Crystal	Symmetry	expt.	Theory	Remark	Maximum zone-center phonon frequency (no LO-TO splitting) [cm⁻¹]
Ta4AlC3	P6_3/mmc, No. 194	highest zone-centre phonon = 685 cm⁻¹ (α, highest Raman-active mode, E1g, Raman spectroscopy)	rev-vdW-DF2	without LO-TO splitting	713
cubic Fe3O4	-	highest zone-centre phonon = 667 cm⁻¹ (magnetite (inverse spinel), micro-Raman)	vdW-DF3-opt2	without LO-TO splitting	616